Calculated properties

tetragonal Ag<sub>2</sub>CuSbSe<sub>4</sub> (space group I-42m, No. 121) by r2SCAN+rVV10 -> volume per atom 25.3 Å^3/atom
orthorhombic HoZn<sub>2</sub> (space group Imma, No. 74) by r²SCAN -> volume per atom 19.3 Å^3/atom; vs experiment: volume 19.97 Å³/atom (diffraction)
hexagonal AsCa (space group P-62m, No. 189) by r2SCAN+rVV10 -> volume per atom 26.0 Å^3/atom; vs experiment: volume 26.39 Å³/atom (diffraction)
SrTm2S4 (space group Pnma) by HSE06 (remark: 4f levels left out) -> theoretical electronic band gap 2.73 eV
orthorhombic NPSc<sub>3</sub> (space group Pnma, No. 62), (301) facet by r²SCAN -> surface formation energy 1.40 J m⁻²
orthorhombic Ga<sub>2</sub>O<sub>5</sub>Sr<sub>2</sub> (space group Pbca, No. 61), magnesium at an interstitial site by the study of a defect (r2SCAN, against HSE06's band edges) -> E<sub>f</sub>(defect) at E<sub>F</sub> = (E<sub>V</sub> + E<sub>C</sub>)/2 for the most favorable chemical potentials 0.53 eV, midgap interstitial formation energy E<sub>form</sub> relative to the elemental phase -1.63 eV
hexagonal Ga2S3 (space group P61), Ca on Ga's site by the study of a defect (r2SCAN, against HSE06's band edges) -> E<sub>f</sub>(defect) at E<sub>F</sub> = (E<sub>V</sub> + E<sub>C</sub>)/2 for the most favorable chemical potentials 1.49 eV
tetragonal Ba<sub>3</sub>O<sub>2</sub> (space group I4<sub>1</sub>md, No. 109) by r2SCAN+rVV10 -> modulus of elasticity in shear 7 GPa, modulus of elasticity 19 GPa
triclinic AgCs<sub>8</sub>Cu<sub>16</sub>Se<sub>32</sub>V<sub>7</sub> (space group P1, No. 1), (001) facet by r2SCAN+rVV10 -> surface formation energy 0.43 J m⁻²
InGeO3 (space group P-31m) by r2SCAN+rVV10 -> magnetic moment per atom 0.00 μB/atom
Au (space group Fm-3m), (111) surface by r2SCAN+rVV10 -> surface formation energy 1.20 J m⁻²; vs experiment: Au (Fm-3m): mean surface energy 1.39 J/m² (at melting point)
Fe3Pt4Ga (space group Pmmm), (112) surface by r²SCAN -> surface formation energy 1.57 J m⁻²
tetragonal AlCuO<sub>2</sub> (space group I-42d, No. 122) by HSE06 -> volume per atom 11.0 Å^3/atom; vs experiment: AlCuO2 (R-3m): volume 10.04 Å³/atom (diffraction)
tetragonal In<sub>2</sub>Se<sub>2</sub>Te (space group I4<sub>1</sub>md, No. 109) by r2SCAN+rVV10 -> volume per atom 33.9 Å^3/atom
cubic ordered In<sub>0.75</sub>Al<sub>0.25</sub>P (space group P-43m, No. 215), (110) facet by r2SCAN+rVV10 -> semi-local DFT electron affinity (EA) 3.89 eV, IE (semilocal DFT) 5.60 eV
orthorhombic AgBHg<sub>2</sub>S<sub>4</sub> (space group Pmn2<sub>1</sub>, No. 31), cobalt substitutional on boron by the study of a defect (r2SCAN, against HSE06's band edges) -> E<sub>f</sub>(defect) at E<sub>F</sub> = (E<sub>V</sub> + E<sub>C</sub>)/2 for the most favorable chemical potentials 0.98 eV, defect formation energy E<sub>f</sub> (most stable site, E<sub>F</sub> at mid-gap, growth conditions favoring the defect) 0.98 eV